Simulation summary

formula; space group; system; functional; remark; result; measured
Al3Ni2Lu; P6/mmm; (21-30) facet, spin polarization neglected; r2SCAN; -; γ_surf 1.8 J m⁻²; -
Mg3Al6Si2C8; P21/c; -; r2SCAN; -; magnetic moment per atom 0.0 μ_B/atom; -
ZnCd2MgSe4; I-4; -; HSE06; -; computed band-gap energy 2.2 eV; -
Sc8Ru7Te2; Pma2; -; r2SCAN; -; mean atomic volume 19 Å³ per atom; -
In6AgTl3Li2Se12; I-4; -; HSE06; -; computed Eg^SOC 0.99 eV; -
Cs2O; I4/m; -; HSE06; -; computed band-gap energy 1.2 eV; Cs2O (R-3m): band gap 1.65 eV (powder, 4.2 K, optical absorption)
Hf3Ta2C5; R-3m; (10-110) surface; r2SCAN; on (1 0 −1 10), N next to Hf, H to C and Hf; "Ea(NH3* dissociation, r2SCAN) 0.94 eV; DFT-r2SCAN transition-state energy for bond cleavage in NH3 -0.05 eV"; -
Ba2MgZn3As4; P42/mcm; -; r²SCAN+rVV10; -; computed band-gap energy 0.3 eV; -
PdGaGeIr2SiTe3; P21/c; -; rev-vdW-DF2; -; mean atomic volume 20 Å³ per atom; -
Ti4ZnCuN3; P3m1; -; r2SCAN; -; enthalpy of formation -1.3 eV per atom; -
Sc2TaN3; Pnma; (101) surface; r2SCAN; -; γ_surf 1.8 J m⁻²; -
MoW2Ta; Immm; (112) facet; r2SCAN; -; work function 4.7 eV; -
RuMo3; Pm-3n; slab: large; RPBE; -; Ead of N using RPBE -1.77 eV; -
Cu2PbSiS4; I-42m; -; HSE06; -; computed band-gap energy 2.0 eV; Cu2PbSiS4 (α, trigonal): band gap 1.69 eV
In4As3S; I-42m; -; r²SCAN+rVV10; -; enthalpy of formation -0.3 eV per atom; -
FeSbO3; R-3; -; r²SCAN+U; -; bulk elastic modulus 30 GPa; -